DFT results

B3As2Sb [P3m1], ε_biax = -0.75% in the (10-10) plane; r²SCAN; cell length c 8.522 angstrom; D_calc 5.607 g/cm^3; nearest-neighbor distance averaged over all atoms 2.084 angstrom; minimum first-shell distance around As 2.041 angstrom; d_max from As to its first coordination shell 2.130 angstrom; strain along the (10-10) plane normal 0.242 %
2H-MoTe2 [P63/mmc], +1% uniaxial strain along [11-20]; r²SCAN+rVV10; cell length c 14.18 angstrom; D_calc 7.497 g/cm^3; nearest-neighbor distance averaged over all atoms 2.721 angstrom; minimum first-shell distance around Mo 2.721 angstrom; d_max from Mo to its first coordination shell 2.729 angstrom; mean transverse normal strain -0.225 % [experiment: unstrained MoTe2 (P63/mmc): density 7.7 g/cm³; unstrained MoTe2 (hexagonal, P63/mmc): a = 3.52, c = 13.97 Å]
GeSi2 [I4_1/amd], ε_[100] = -1%, uniaxial; r²SCAN; cell length c 16.55 angstrom; D_calc 3.436 g/cm^3; nearest-neighbor distance averaged over all atoms 2.366 angstrom; minimum first-shell distance around Si 2.351 angstrom; d_max from Si to its first coordination shell 2.396 angstrom; mean transverse normal strain 0.189 %
boron nitride [P-6m2], ε_[0001] = +0.5%, uniaxial; r²SCAN+rVV10 (remark: doubtful); cell length c 6.539 angstrom [experiment: unstrained BN (α-BN, graphite type, P-6m2): a = 2.504, c = 6.674 Å]
3R-indium monoselenide, ε_[1-100] = -1%, uniaxial; HSE06+D3; cell length c 25.79 angstrom; D_calc 5.372 g/cm^3; nearest-neighbor distance averaged over all atoms 2.632 angstrom; minimum first-shell distance around Se 2.632 angstrom; d_max from Se to its first coordination shell 2.638 angstrom; mean transverse normal strain 0.187 % [experiment: unstrained InSe (rhombohedral, R3m): density 5.59 g/cm³; unstrained InSe (γ-3R, R3m): a = 4, c = 24.946 Å (single crystal)]
PbK2Se2O8 [R-3m], ε_biax = -1.6% in the (11-20) plane; r²SCAN; cell length c 20.81 angstrom; D_calc 4.871 g/cm^3; nearest-neighbor distance averaged over all atoms 1.865 angstrom; minimum first-shell distance around O 1.636 angstrom; d_max from O to its first coordination shell 1.652 angstrom; strain along the (11-20) plane normal 1.421 % [experiment: unstrained PbK2Se2O8 (R-3m): a = 5.706, c = 21.134 Å (298 K, powder X-ray diffraction)]
chalcopyrite magnesium silicon phosphide, ε_[100] = +3%, uniaxial; r²SCAN; cell length c 9.961 angstrom; D_calc 2.269 g/cm^3; nearest-neighbor distance averaged over all atoms 2.328 angstrom; minimum first-shell distance around Si 2.249 angstrom; d_max from Si to its first coordination shell 2.258 angstrom; mean transverse normal strain -1.120 % [experiment: unstrained MgSiP2 (I-42d): a = 5.72, c = 10.11 Å; unstrained MgSiP2 (chalcopyrite, I-42d): density 2.3 g/cm³ (298 K, X-ray)]
rhombohedral aluminum carbide, ε_[11-20] = +2.4%, uniaxial; r²SCAN; cell length c 24.87 angstrom; D_calc 2.948 g/cm^3; nearest-neighbor distance averaged over all atoms 1.960 angstrom; minimum first-shell distance around Al 1.914 angstrom; d_max from Al to its first coordination shell 2.201 angstrom; mean transverse normal strain -0.499 % [experiment: unstrained Al4C3 (D7_1 type, R-3m): a = 3.33, c = 24.98 Å; unstrained Al4C3 (hexagonal, R-3m): density 2.99 g/cm³]
Ga3Cu2La [P6/mmm], ε_biax = +1.6% in the (10-10) plane; r²SCAN; cell length c 4.168 angstrom; D_calc 7.464 g/cm^3; nearest-neighbor distance averaged over all atoms 2.679 angstrom; minimum first-shell distance around Cu 2.575 angstrom; d_max from Cu to its first coordination shell 2.620 angstrom; strain along the (10-10) plane normal -1.179 %
Al2B3N5 [I-4m2], ε_biax = -2% in the (100) plane; HSE; cell length c 19.64 angstrom; D_calc 3.587 g/cm^3; nearest-neighbor distance averaged over all atoms 1.651 angstrom; minimum first-shell distance around Al 1.789 angstrom; d_max from Al to its first coordination shell 1.810 angstrom; strain along the (100) plane normal 0.713 %
KCsAsH [P3m1]; HSE (remark: doubtful: two programs disagree under PBEsol); cell length c 4.977 angstrom
Al4PAs2Sb [I-42m], +3% uniaxial strain along [100]; r²SCAN; cell length c 11.35 angstrom; D_calc 3.553 g/cm^3; nearest-neighbor distance averaged over all atoms 2.446 angstrom; minimum first-shell distance around P 2.392 angstrom; d_max from P to its first coordination shell 2.392 angstrom; mean transverse normal strain -0.922 %